Task: estimate the LDA result for Hf3SiO8 [P-43m].
Answer: theoretical band gap 4.26 eV

Task: estimate the GGA-PBEsol result for cubic LiZrRhSi [F-43m, no. 216].
Answer: theoretical band gap 1.53 eV

Task: estimate the HSE06@PBE result for NaAsH2 [Cm].
Answer: theoretical band gap 2.11 eV

Task: estimate the optB86b-vdW result for cubic V6ZnSb [Pm-3, no. 200].
Answer: theoretical band gap 0.00 eV

Task: estimate the GGA-PBEsol result for tetragonal Bi2SnTe [I-42d, no. 122].
Answer: theoretical band gap 0.00 eV

As measured, WSSe (R3m) has an optical gap of 1.77 eV (film, 1 layer, 295 K, micro-photoluminescence peak).
Task: estimate the B3LYP result for rhombohedral WSSe [R3m, no. 160].
Answer: theoretical band gap 1.93 eV

Q: What does B3PW91 give for trigonal Cd5HgS4Se2 [P3m1, no. 156]?
A: The theoretical band gap is 1.71 eV.

Q: What does GGA-PBEsol give for monoclinic V3IrRh2 [C2/m, no. 12]?
A: The theoretical band gap is 0.00 eV.